DFT results

Within DFT-r2SCAN, ZnMnF6 (R-3) is found to have a volume per atom of 11.7 A^3/atom.

LaRhCu (Pnma) was studied in DFT-r2SCAN, where its volume per atom equals 19.5 A^3/atom.

The (110) surface plane of PmMg (Pm-3m, No. 221) was studied in DFT-r2SCAN, where its work function equals 3.49 eV.

Within DFT-r2SCAN, the (110) surface of AgCdGaTe3 (I-42d) is found to have a surface energy per unit area of 0.27 J/m2.

Within DFT-HSE06, CsGaSe3 (P21/c) is found to have a calculated band-gap energy of 2.73 eV. In experiments on it, the optical gap is 2.17 eV (at an unstated temperature, by diffuse reflectance, on a powder).

Within DFT-r2SCAN, Ni2GaAl2 (P-3m1, No. 164) is found to have a volume per atom of 13.6 A^3/atom.

Within DFT-r2SCAN, sulvanite Cu3NbS4 (P-43m) is found to have a lattice thermal conductivity κ_a at 300 K from r2SCAN BTE calculations of 4.24 W/m·K, a lattice thermal cond. κ_latt ∥ b (T = 300 K, r2SCAN, Boltzmann eq.) of 4.24 W/m·K, a lattice contribution to the c-axis thermal conductivity at 300 K from Boltzmann transport theory at the r2SCAN level of 4.24 W/m·K, a MFP below which phonons contribute 50% of κ_lat at 300 K (r²SCAN, BTE) of 51.6 nm, a direction-averaged phonon thermal conductivity of the isotopically pure crystal at 300 K from the Boltzmann transport equation with r2SCAN of 4.28 W/m·K and a relative weight of four-phonon processes in the scattering of heat-conducting phonons at 300 K (r2SCAN Boltzmann transport) of 9.5 %. Experiment gives Cu3NbS4 (P-43m) a thermal conductivity of 2.71 W/(m K) (polycrystal, 323 K, laser flash).

Within r2SCAN+U+rVV10, MgMo2O4 (Fd-3m, No. 227) is found to have a volumetric mass density of 5.54 g/cc and a signed distance to the hull of all other phases (positive above) of 6 meV atom⁻¹.